Computed values

| formula | observed | theory | crystallographic density D_x [g cm⁻³] | mean nearest-neighbor separation [Å] | a [Å] | length of lattice vector b [Å] | c-axis length [Å] | ∠(a, c) of the conventional cell [degrees] |
|---|---|---|---|---|---|---|---|---|
| M-DyNbO4 | b = 11 Å (diffraction, on the paper's own axes) | DFT-PBEsol | 7.285 | 1.954 | 7.001 | 10.92 | 5.058 | 131.1 |